Calculated properties

With PET-MAD-S 1.6 (machine-learned potential), we obtain for Au3Li (No. 139) (+1.5% (001) biaxial strain) a cell volume per atom of 17 Å^3/atom. When unstrained Au3Li (Pm-3m) is measured, the volume is 15.68 Å³/atom (diffraction).